Relaxed structures from a DFT study of S on Te's site in CdTe (F-43m)

They can include metastable forms and reference structures, such as a clean host or a free molecule. Learned potentials proposed many of the starting structures, and made any amorphous part.

A periodic cell (Cd27STe26), relaxed in r2SCAN+rVV10:
54
Lattice="9.7754 0 -9.7754 0 9.7754 -9.7754 9.7754 9.7754 0" pbc="T T T"
Cd 16.277 16.277 -19.538
Cd 9.897 9.897 -19.435
Cd 12.906 12.904 -19.42
S 11.402 11.384 -17.925
Te 14.616 14.616 -17.929
Te 17.949 17.945 -17.948
Cd 12.918 9.892 -16.424
Cd 9.892 12.906 -16.428
Cd 9.777 6.538 -16.305
Te 11.425 8.166 -14.705
Te 8.171 11.409 -14.71
Te 14.639 11.379 -14.709
Te 11.374 14.624 -14.706
Te 17.927 14.658 -14.68
Te 14.648 17.921 -14.682
Cd 9.784 9.784 -13.065
Cd 13.046 13.049 -13.073
Cd 16.287 16.301 -13.064
Cd 9.782 3.279 -13.029
Te 11.431 4.849 -11.376
Te 8.147 8.141 -11.435
Te 14.674 8.146 -11.403
Te 4.852 11.418 -11.379
Te 11.417 11.402 -11.434
Te 17.962 11.393 -11.379
Te 8.146 14.657 -11.406
Te 14.665 14.66 -11.427
Te 11.397 17.952 -11.382
Cd 6.531 3.278 -9.793
Cd 3.267 6.529 -9.793
Cd 9.768 6.512 -9.803
Cd 6.513 9.774 -9.804
Cd 13.033 9.789 -9.782
Cd 9.794 13.032 -9.792
Te 11.399 8.137 -8.17
Te 4.862 8.173 -8.153
Te 8.14 11.404 -8.172
Te 14.67 11.406 -8.164
Te 11.406 14.664 -8.163
Te 8.183 4.853 -8.144
Cd 6.53 6.536 -6.532
Cd 13.013 6.515 -6.521
Cd 9.784 9.796 -6.547
Cd 16.297 9.775 -6.531
Cd 6.516 13.037 -6.524
Cd 13.035 13.04 -6.531
Te 4.894 4.886 -4.903
Te 8.16 8.155 -4.901
Te 11.4 11.406 -4.899
Cd 3.26 0.015 -3.261
Cd 6.518 3.26 -3.263
Cd 3.271 6.525 -3.257
Cd 9.779 6.531 -3.257
Cd 6.532 9.792 -3.26

A periodic cell (Cd27STe26, charge +2), relaxed in r2SCAN+rVV10:
54
Lattice="9.7754 0 -9.7754 0 9.7754 -9.7754 9.7754 9.7754 0" pbc="T T T"
Te 17.942 17.921 -17.882
S 12.184 12.171 -17.559
Te 13.95 13.933 -17.642
Cd 13.146 10.009 -16.266
Cd 10.014 13.144 -16.271
Te 11.421 8.28 -14.801
Te 8.275 11.424 -14.807
Te 17.84 14.695 -14.773
Te 14.691 17.84 -14.779
Te 14.686 11.395 -14.402
Te 11.401 14.676 -14.404
Cd 9.781 9.802 -13.068
Cd 16.281 16.301 -13.039
Cd 9.694 16.31 -12.91
Cd 13.061 13.06 -12.803
Te 11.269 4.962 -11.604
Te 4.963 11.278 -11.598
Te 8.152 8.154 -11.463
Te 14.537 8.094 -11.397
Te 11.361 11.364 -11.352
Te 17.914 11.492 -11.414
Te 8.094 14.534 -11.382
Te 11.489 17.911 -11.404
Te 14.724 14.726 -11.303
Cd 9.728 6.537 -9.802
Cd 6.529 9.745 -9.804
Cd 6.543 3.309 -9.682
Cd 3.297 6.549 -9.676
Cd 12.993 9.789 -9.711
Cd 9.784 13.002 -9.699
Te 11.383 8.087 -8.154
Te 14.66 11.404 -8.166
Te 11.421 14.645 -8.153
Te 8.243 4.869 -8.098
Te 4.878 8.238 -8.101
Te 8.096 11.372 -8.146
Cd 9.739 9.734 -6.55
Cd 6.498 0.07 -6.522
Cd 0.078 6.495 -6.516
Cd 6.548 6.552 -6.544
Cd 13.036 13.02 -6.528
Cd 12.856 6.484 -6.406
Cd 6.489 12.861 -6.4
Te 4.897 4.894 -4.959
Te 11.377 11.367 -4.961
Te 8.147 8.126 -4.844
Cd 6.551 3.235 -3.434
Cd 3.226 6.557 -3.436
Cd 13.026 9.716 -3.429
Cd 9.712 13.028 -3.438
Cd 6.545 9.689 -3.151
Cd 3.191 3.202 -0.603
Cd 6.782 6.792 -0.317
Cd 9.516 9.526 -0.334

A periodic cell (Cd27STe26, charge -1, atomic moments summing to 0.6 μB), relaxed in r2SCAN+rVV10:
54
Lattice="9.7754 0 -9.7754 0 9.7754 -9.7754 9.7754 9.7754 0" pbc="T T T"
Cd 16.312 16.314 -19.537
Cd 9.932 9.918 -19.427
Cd 12.919 12.913 -19.441
Te 14.636 14.636 -17.957
S 11.42 11.41 -17.944
Te 17.968 17.968 -17.943
Cd 12.909 9.917 -16.453
Cd 9.912 12.902 -16.446
Cd 9.777 6.542 -16.296
Cd 6.527 9.78 -16.295
Cd 16.278 13.046 -16.304
Te 11.426 8.19 -14.715
Te 8.185 11.422 -14.72
Te 14.639 11.383 -14.713
Te 11.381 14.63 -14.714
Te 17.928 14.655 -14.679
Te 14.654 17.916 -14.684
Cd 13.026 6.542 -13.052
Cd 9.773 9.782 -13.069
Cd 13.042 13.048 -13.079
Cd 16.291 16.299 -13.058
Cd 9.785 3.277 -13.024
Cd 3.269 9.785 -13.033
Cd 16.307 9.799 -13.04
Te 11.436 4.863 -11.386
Te 8.146 8.143 -11.43
Te 14.674 8.152 -11.413
Te 4.863 11.425 -11.394
Te 11.409 11.406 -11.434
Te 17.968 11.389 -11.38
Te 8.147 14.669 -11.419
Te 14.667 14.652 -11.424
Te 11.401 17.954 -11.385
Cd 6.549 3.279 -9.79
Cd 3.278 6.54 -9.796
Cd 9.773 6.51 -9.805
Cd 6.509 9.785 -9.807
Cd 13.039 9.796 -9.789
Cd 9.785 13.049 -9.796
Te 11.407 8.14 -8.169
Te 4.867 8.184 -8.153
Te 8.142 11.409 -8.169
Te 14.675 11.41 -8.161
Te 11.41 14.671 -8.162
Te 8.193 4.86 -8.142
Cd 3.268 3.277 -6.525
Cd 6.525 6.533 -6.548
Cd 13.031 6.504 -6.531
Cd 9.785 9.793 -6.542
Te 4.899 4.899 -4.899
Te 8.157 8.154 -4.904
Te 11.407 11.406 -4.899
Cd 6.53 3.247 -3.281
Cd 9.794 6.532 -3.265

A periodic cell (Cd64STe63), relaxed in r2SCAN+rVV10:
128
Lattice="-13.0339 0 13.0339 0 13.0339 13.0339 -13.0339 13.0339 0" pbc="T T T"
Cd -6.514 6.52 0.003
Cd -13.036 9.784 3.263
Cd -16.29 13.028 3.262
Te -11.39 11.442 4.847
Te -14.624 14.669 4.846
Te -4.884 4.883 4.886
Te -8.147 8.146 4.884
Cd -6.517 0.003 6.522
Cd -9.777 3.256 6.52
Cd -13.028 6.519 6.52
Cd -6.517 6.515 6.518
Cd -16.291 9.776 6.513
Cd -9.779 9.792 6.497
Cd -3.257 9.775 6.521
Cd -13.032 13.032 6.505
Cd -6.537 13.037 6.499
Cd -16.273 16.282 6.497
Cd -13.03 19.528 6.501
Te -11.391 8.143 8.148
Te -4.887 8.143 8.149
Te -14.661 11.406 8.14
Te -8.146 11.4 8.145
Te -17.926 14.675 8.148
Te -11.402 14.664 8.136
Te -14.664 17.915 8.145
Te -8.149 4.884 8.153
Cd -13.035 3.266 9.79
Cd -9.782 6.494 9.802
Cd -13.033 9.772 9.769
Cd -6.514 9.774 9.781
Cd -22.809 13.036 9.787
Cd -16.296 13.035 9.768
Cd -9.778 13.034 9.77
Cd -19.576 16.285 9.804
Cd -13.031 16.288 9.771
Cd -6.516 16.288 9.771
Cd -16.293 19.549 9.781
Cd -9.781 19.551 9.77
Cd -13.027 22.832 9.803
Te -14.665 8.143 11.402
Te -8.146 8.139 11.411
Te -17.925 11.402 11.399
Te -11.406 11.4 11.4
Te -4.881 11.406 11.41
Te -14.666 14.659 11.4
Te -8.146 14.659 11.402
Te -17.929 17.92 11.411
Te -11.406 17.919 11.403
Te -14.662 21.183 11.411
Te -11.39 4.841 11.456
Te -21.228 14.675 11.455
Cd -16.283 3.266 13.03
Cd -13.041 6.507 13.027
Cd -22.803 9.782 13.029
Cd -16.298 9.77 13.033
Cd -9.78 9.771 13.034
Cd -19.559 13.027 13.026
Cd -13.036 13.03 13.03
Cd -6.515 13.035 13.037
Cd -16.295 16.287 13.034
Cd -9.775 16.291 13.032
Cd -13.031 19.552 13.037
Cd -16.274 22.828 13.047
Cd -19.582 19.52 13.051
Cd -25.937 13.161 13.17
Cd -22.948 16.152 13.18
Te -14.619 4.844 14.676
Te -17.921 8.144 14.675
Te -11.411 8.14 14.661
Te -21.222 11.445 14.673
Te -14.668 11.401 14.659
Te -8.149 11.401 14.661
S -24.443 14.652 14.673
Te -17.93 14.659 14.661
Te -11.408 14.659 14.66
Te -4.88 14.664 14.662
Te -21.232 17.872 14.662
Te -14.664 17.918 14.662
Te -8.146 17.92 14.662
Te -17.926 21.175 14.654
Te -11.404 21.187 14.663
Te -14.622 24.48 14.655
Cd -22.939 13.158 16.163
Cd -25.943 16.156 16.163
Cd -16.27 6.494 16.287
Cd -19.573 9.795 16.284
Cd -13.037 9.773 16.29
Cd -6.52 9.769 16.289
Cd -16.297 13.033 16.29
Cd -9.778 13.031 16.293
Cd -19.558 16.291 16.298
Cd -13.035 16.29 16.293
Cd -6.516 16.289 16.291
Cd -22.819 19.543 16.298
Cd -16.295 19.551 16.289
Cd -9.778 19.552 16.288
Te -14.662 8.139 17.923
Te -17.926 11.401 17.921
Te -11.411 11.402 17.923
Te -21.222 14.646 17.879
Te -14.665 14.658 17.922
Te -8.148 14.661 17.922
Te -24.458 17.875 17.88
Te -17.922 17.918 17.922
Te -11.404 17.92 17.922
Te -21.188 21.177 17.921
Te -14.66 21.178 17.919
Te -17.927 24.436 17.92
Cd -22.803 16.297 19.535
Cd -19.553 19.551 19.547
Cd -9.783 9.774 19.555
Cd -13.033 13.035 19.558
Cd -16.293 16.288 19.556
Te -14.663 11.406 21.19
Te -17.921 14.648 21.182
Te -11.407 14.666 21.189
Te -21.182 17.919 21.177
Te -14.661 17.921 21.183
Te -24.454 21.179 21.182
Te -17.923 21.18 21.175
Te -21.186 24.441 21.183
Cd -16.268 13.046 22.838
Cd -16.296 19.552 22.805
Cd -19.555 22.807 22.805
Te -17.922 17.92 24.437
Te -21.183 21.177 24.436
Te -14.616 14.653 24.487
Te -24.448 24.482 24.485

A periodic cell (Cd27STe26), relaxed in HSE06:
54
Lattice="9.7754 0 -9.7754 0 9.7754 -9.7754 9.7754 9.7754 0" pbc="T T T"
Cd 16.277 16.277 -19.538
Cd 9.897 9.897 -19.435
Cd 12.906 12.904 -19.42
S 11.402 11.384 -17.925
Te 14.616 14.616 -17.929
Te 17.949 17.945 -17.948
Cd 12.918 9.892 -16.424
Cd 9.892 12.906 -16.428
Cd 9.777 6.538 -16.305
Te 11.425 8.166 -14.705
Te 8.171 11.409 -14.71
Te 14.639 11.379 -14.709
Te 11.374 14.624 -14.706
Te 17.927 14.658 -14.68
Te 14.648 17.921 -14.682
Cd 9.784 9.784 -13.065
Cd 13.046 13.049 -13.073
Cd 16.287 16.301 -13.064
Cd 9.782 3.279 -13.029
Te 11.431 4.849 -11.376
Te 8.147 8.141 -11.435
Te 14.674 8.146 -11.403
Te 4.852 11.418 -11.379
Te 11.417 11.402 -11.434
Te 17.962 11.393 -11.379
Te 8.146 14.657 -11.406
Te 14.665 14.66 -11.427
Te 11.397 17.952 -11.382
Cd 6.531 3.278 -9.793
Cd 3.267 6.529 -9.793
Cd 9.768 6.512 -9.803
Cd 6.513 9.774 -9.804
Cd 13.033 9.789 -9.782
Cd 9.794 13.032 -9.792
Te 11.399 8.137 -8.17
Te 4.862 8.173 -8.153
Te 8.14 11.404 -8.172
Te 14.67 11.406 -8.164
Te 11.406 14.664 -8.163
Te 8.183 4.853 -8.144
Cd 6.53 6.536 -6.532
Cd 13.013 6.515 -6.521
Cd 9.784 9.796 -6.547
Cd 16.297 9.775 -6.531
Cd 6.516 13.037 -6.524
Cd 13.035 13.04 -6.531
Te 4.894 4.886 -4.903
Te 8.16 8.155 -4.901
Te 11.4 11.406 -4.899
Cd 3.26 0.015 -3.261
Cd 6.518 3.26 -3.263
Cd 3.271 6.525 -3.257
Cd 9.779 6.531 -3.257
Cd 6.532 9.792 -3.26

A periodic cell (Cd27STe26, charge +2), relaxed in HSE06:
54
Lattice="9.7754 0 -9.7754 0 9.7754 -9.7754 9.7754 9.7754 0" pbc="T T T"
Te 17.942 17.922 -17.893
S 12.185 12.172 -17.556
Te 13.926 13.909 -17.615
Cd 13.155 10.006 -16.266
Cd 10.012 13.152 -16.271
Te 11.419 8.281 -14.802
Te 8.276 11.424 -14.807
Te 17.838 14.69 -14.773
Te 14.686 17.839 -14.777
Te 14.683 11.404 -14.417
Te 11.411 14.672 -14.418
Cd 9.783 9.802 -13.064
Cd 16.281 16.298 -13.039
Cd 16.313 9.699 -12.932
Cd 9.703 16.304 -12.919
Cd 13.064 13.061 -12.81
Te 11.28 4.956 -11.61
Te 4.955 11.286 -11.604
Te 8.15 8.152 -11.462
Te 14.548 8.1 -11.397
Te 11.368 11.369 -11.352
Te 17.911 11.484 -11.415
Te 8.101 14.545 -11.382
Te 11.482 17.908 -11.403
Te 14.722 14.722 -11.306
Cd 9.734 6.535 -9.803
Cd 6.527 9.752 -9.804
Cd 6.546 3.309 -9.685
Cd 3.299 6.549 -9.678
Cd 12.993 9.783 -9.711
Cd 9.78 13.001 -9.7
Te 14.662 11.403 -8.167
Te 11.418 14.647 -8.154
Te 8.241 4.876 -8.099
Te 11.38 8.087 -8.146
Te 4.886 8.235 -8.101
Te 8.095 11.371 -8.138
Cd 6.5 0.064 -6.525
Cd 0.071 6.495 -6.518
Cd 6.549 6.552 -6.533
Cd 9.736 9.731 -6.541
Cd 13.036 13.021 -6.532
Cd 12.852 6.485 -6.404
Cd 6.489 12.857 -6.397
Te 4.893 4.891 -4.954
Te 11.378 11.37 -4.96
Te 8.145 8.128 -4.834
Cd 6.559 3.238 -3.433
Cd 3.229 6.565 -3.436
Cd 13.022 9.71 -3.429
Cd 9.706 13.025 -3.437
Cd 3.193 3.204 -0.604
Cd 6.785 6.794 -0.317
Cd 9.518 9.527 -0.331

A periodic cell (Cd27STe26, charge -1, net moment 1 μB), relaxed in HSE06:
54
Lattice="9.7754 0 -9.7754 0 9.7754 -9.7754 9.7754 9.7754 0" pbc="T T T"
Cd 16.312 16.314 -19.537
Cd 9.932 9.918 -19.427
Cd 12.919 12.913 -19.441
Te 14.636 14.636 -17.957
S 11.42 11.41 -17.944
Te 17.968 17.968 -17.943
Cd 12.909 9.917 -16.453
Cd 9.912 12.902 -16.446
Cd 9.777 6.542 -16.296
Cd 6.527 9.78 -16.295
Cd 16.278 13.046 -16.304
Te 11.426 8.19 -14.715
Te 8.185 11.422 -14.72
Te 14.639 11.383 -14.713
Te 11.381 14.63 -14.714
Te 17.928 14.655 -14.679
Te 14.654 17.916 -14.684
Cd 13.026 6.542 -13.052
Cd 9.773 9.782 -13.069
Cd 13.042 13.048 -13.079
Cd 16.291 16.299 -13.058
Cd 9.785 3.277 -13.024
Cd 3.269 9.785 -13.033
Cd 16.307 9.799 -13.04
Te 11.436 4.863 -11.386
Te 8.146 8.143 -11.43
Te 14.674 8.152 -11.413
Te 4.863 11.425 -11.394
Te 11.409 11.406 -11.434
Te 17.968 11.389 -11.38
Te 8.147 14.669 -11.419
Te 14.667 14.652 -11.424
Te 11.401 17.954 -11.385
Cd 6.549 3.279 -9.79
Cd 3.278 6.54 -9.796
Cd 9.773 6.51 -9.805
Cd 6.509 9.785 -9.807
Cd 13.039 9.796 -9.789
Cd 9.785 13.049 -9.796
Te 11.407 8.14 -8.169
Te 4.867 8.184 -8.153
Te 8.142 11.409 -8.169
Te 14.675 11.41 -8.161
Te 11.41 14.671 -8.162
Te 8.193 4.86 -8.142
Cd 3.268 3.277 -6.525
Cd 6.525 6.533 -6.548
Cd 13.031 6.504 -6.531
Cd 9.785 9.793 -6.542
Te 4.899 4.899 -4.899
Te 8.157 8.154 -4.904
Te 11.407 11.406 -4.899
Cd 6.53 3.247 -3.281
Cd 9.794 6.532 -3.265

A periodic cell (Cd27STe26), relaxed in DD-RSH-CAM:
54
Lattice="9.7754 0 -9.7754 0 9.7754 -9.7754 9.7754 9.7754 0" pbc="T T T"
Cd 16.277 16.277 -19.538
Cd 9.897 9.897 -19.435
Cd 12.906 12.904 -19.42
S 11.402 11.384 -17.925
Te 14.616 14.616 -17.929
Te 17.949 17.945 -17.948
Cd 12.918 9.892 -16.424
Cd 9.892 12.906 -16.428
Cd 9.777 6.538 -16.305
Te 11.425 8.166 -14.705
Te 8.171 11.409 -14.71
Te 14.639 11.379 -14.709
Te 11.374 14.624 -14.706
Te 17.927 14.658 -14.68
Te 14.648 17.921 -14.682
Cd 9.784 9.784 -13.065
Cd 13.046 13.049 -13.073
Cd 16.287 16.301 -13.064
Cd 9.782 3.279 -13.029
Te 11.431 4.849 -11.376
Te 8.147 8.141 -11.435
Te 14.674 8.146 -11.403
Te 4.852 11.418 -11.379
Te 11.417 11.402 -11.434
Te 17.962 11.393 -11.379
Te 8.146 14.657 -11.406
Te 14.665 14.66 -11.427
Te 11.397 17.952 -11.382
Cd 6.531 3.278 -9.793
Cd 3.267 6.529 -9.793
Cd 9.768 6.512 -9.803
Cd 6.513 9.774 -9.804
Cd 13.033 9.789 -9.782
Cd 9.794 13.032 -9.792
Te 11.399 8.137 -8.17
Te 4.862 8.173 -8.153
Te 8.14 11.404 -8.172
Te 14.67 11.406 -8.164
Te 11.406 14.664 -8.163
Te 8.183 4.853 -8.144
Cd 6.53 6.536 -6.532
Cd 13.013 6.515 -6.521
Cd 9.784 9.796 -6.547
Cd 16.297 9.775 -6.531
Cd 6.516 13.037 -6.524
Cd 13.035 13.04 -6.531
Te 4.894 4.886 -4.903
Te 8.16 8.155 -4.901
Te 11.4 11.406 -4.899
Cd 3.26 0.015 -3.261
Cd 6.518 3.26 -3.263
Cd 3.271 6.525 -3.257
Cd 9.779 6.531 -3.257
Cd 6.532 9.792 -3.26

A periodic cell (Cd27STe26, charge +2), relaxed in DD-RSH-CAM:
54
Lattice="9.7754 0 -9.7754 0 9.7754 -9.7754 9.7754 9.7754 0" pbc="T T T"
Te 17.942 17.923 -17.889
S 12.188 12.175 -17.566
Te 13.921 13.904 -17.618
Cd 13.15 10.013 -16.272
Cd 10.019 13.147 -16.278
Te 11.42 8.288 -14.807
Te 8.283 11.426 -14.813
Te 17.835 14.694 -14.777
Te 14.689 17.837 -14.781
Te 14.681 11.404 -14.416
Te 11.411 14.67 -14.417
Cd 9.782 9.801 -13.065
Cd 16.281 16.298 -13.039
Cd 16.311 9.698 -12.929
Cd 9.703 16.302 -12.916
Cd 13.064 13.061 -12.807
Te 11.276 4.961 -11.611
Te 4.959 11.283 -11.606
Te 8.151 8.153 -11.463
Te 14.543 8.096 -11.394
Te 11.366 11.367 -11.353
Te 17.914 11.488 -11.412
Te 8.096 14.541 -11.378
Te 11.485 17.912 -11.399
Te 14.724 14.725 -11.304
Cd 9.732 6.535 -9.803
Cd 6.527 9.749 -9.804
Cd 6.547 3.31 -9.683
Cd 3.3 6.55 -9.676
Cd 12.993 9.784 -9.712
Cd 9.781 12.999 -9.7
Te 14.663 11.403 -8.168
Te 11.418 14.648 -8.154
Te 8.245 4.874 -8.095
Te 11.381 8.086 -8.148
Te 4.884 8.239 -8.098
Te 8.094 11.372 -8.139
Cd 6.501 0.065 -6.524
Cd 0.073 6.495 -6.517
Cd 6.549 6.551 -6.536
Cd 9.736 9.73 -6.543
Cd 13.037 13.021 -6.532
Cd 12.854 6.483 -6.406
Cd 6.488 12.858 -6.4
Te 4.894 4.892 -4.953
Te 11.378 11.37 -4.96
Te 8.145 8.128 -4.833
Cd 6.561 3.235 -3.437
Cd 3.226 6.567 -3.439
Cd 13.025 9.707 -3.431
Cd 9.703 13.028 -3.44
Cd 3.187 3.198 -0.609
Cd 6.77 6.78 -0.299
Cd 9.533 9.542 -0.313

A periodic cell (Cd27STe26, charge -1, net moment 1 μB), relaxed in DD-RSH-CAM:
54
Lattice="9.7754 0 -9.7754 0 9.7754 -9.7754 9.7754 9.7754 0" pbc="T T T"
Cd 16.312 16.314 -19.537
Cd 9.932 9.918 -19.427
Cd 12.919 12.913 -19.441
Te 14.636 14.636 -17.957
S 11.42 11.41 -17.944
Te 17.968 17.968 -17.943
Cd 12.909 9.917 -16.453
Cd 9.912 12.902 -16.446
Cd 9.777 6.542 -16.296
Cd 6.527 9.78 -16.295
Cd 16.278 13.046 -16.304
Te 11.426 8.19 -14.715
Te 8.185 11.422 -14.72
Te 14.639 11.383 -14.713
Te 11.381 14.63 -14.714
Te 17.928 14.655 -14.679
Te 14.654 17.916 -14.684
Cd 13.026 6.542 -13.052
Cd 9.773 9.782 -13.069
Cd 13.042 13.048 -13.079
Cd 16.291 16.299 -13.058
Cd 9.785 3.277 -13.024
Cd 3.269 9.785 -13.033
Cd 16.307 9.799 -13.04
Te 11.436 4.863 -11.386
Te 8.146 8.143 -11.43
Te 14.674 8.152 -11.413
Te 4.863 11.425 -11.394
Te 11.409 11.406 -11.434
Te 17.968 11.389 -11.38
Te 8.147 14.669 -11.419
Te 14.667 14.652 -11.424
Te 11.401 17.954 -11.385
Cd 6.549 3.279 -9.79
Cd 3.278 6.54 -9.796
Cd 9.773 6.51 -9.805
Cd 6.509 9.785 -9.807
Cd 13.039 9.796 -9.789
Cd 9.785 13.049 -9.796
Te 11.407 8.14 -8.169
Te 4.867 8.184 -8.153
Te 8.142 11.409 -8.169
Te 14.675 11.41 -8.161
Te 11.41 14.671 -8.162
Te 8.193 4.86 -8.142
Cd 3.268 3.277 -6.525
Cd 6.525 6.533 -6.548
Cd 13.031 6.504 -6.531
Cd 9.785 9.793 -6.542
Te 4.899 4.899 -4.899
Te 8.157 8.154 -4.904
Te 11.407 11.406 -4.899
Cd 6.53 3.247 -3.281
Cd 9.794 6.532 -3.265
